{"formula": "Cu3Al5", "sg": "Pm", "case": "biaxially strained by -2.4% in the (001) plane", "xc": "LDA", "average DOS within approximately ±0.2 eV of the Fermi level [states/eV per atom]": 0.284}
{"formula": "nickel (Ni)", "measured": "ordered moment 0.62 μB (for Ni, neutron scattering)", "xc": "WC", "average DOS within approximately ±0.2 eV of the Fermi level [states/eV per atom]": 1.714, "average Fermi velocity [10⁵ m/s]": 2.789, "degree of spin polarisation around EF [%]": -79.33, "maximum atom-resolved spin moment [μB]": 0.659}
{"formula": "ZnRuPBi", "sg": "R3m", "xc": "PBE", "average DOS within approximately ±0.2 eV of the Fermi level [states/eV per atom]": 0.532, "average Fermi velocity [10⁵ m/s]": 5.802}
{"formula": "Hf2CuZnSi4", "sg": "P-4m2", "xc": "PBE", "average DOS within approximately ±0.2 eV of the Fermi level [states/eV per atom]": 0.146}
{"formula": "ZrNiSi2", "sg": "Pmn21", "case": "+1% biaxial (001) strain at constant perpendicular cell length", "xc": "PBEsol", "average DOS within approximately ±0.2 eV of the Fermi level [states/eV per atom]": 0.284, "E_strained − E_unstrained [meV per atom]": 3.296, "direction-averaged in-plane stress σip (positive for tension) [GPa]": 3.799}
{"formula": "TiPdSi2", "sg": "P21/m", "xc": "PBEsol", "average DOS within approximately ±0.2 eV of the Fermi level [states/eV per atom]": 0.334}
{"formula": "RuCoAl2", "sg": "Fm-3m", "xc": "r2SCAN", "remark": "doubtful", "average DOS within approximately ±0.2 eV of the Fermi level [states/eV per atom]": 0.372}
{"formula": "CaAl2Ge2", "sg": "P-3m1", "xc": "PBE", "average DOS within approximately ±0.2 eV of the Fermi level [states/eV per atom]": 0.116}
{"formula": "WPtS4", "sg": "P-6m2", "case": "biaxially strained by -2% in the (0001) plane", "xc": "GFN1-xTB (tight binding)", "average DOS within approximately ±0.2 eV of the Fermi level [states/eV per atom]": 0.660, "E_strained − E_unstrained [meV per atom]": 3.872, "direction-averaged in-plane stress σip (positive for tension) [GPa]": -1.802}
{"formula": "ZrHfSi2", "sg": "Pmmm", "case": "on the lattice of ZrTiSi2", "xc": "revPBE", "average DOS within approximately ±0.2 eV of the Fermi level [states/eV per atom]": 0.401, "average Fermi velocity [10⁵ m/s]": 5.457}
{"formula": "TiSiC2", "sg": "P-6m2", "xc": "r²SCAN+rVV10", "average DOS within approximately ±0.2 eV of the Fermi level [states/eV per atom]": 0.090}
{"formula": "KNi2Se2", "sg": "I4/mmm", "case": "+1.6% biaxial strain in the (001) plane", "xc": "LDA", "average DOS within approximately ±0.2 eV of the Fermi level [states/eV per atom]": 1.040}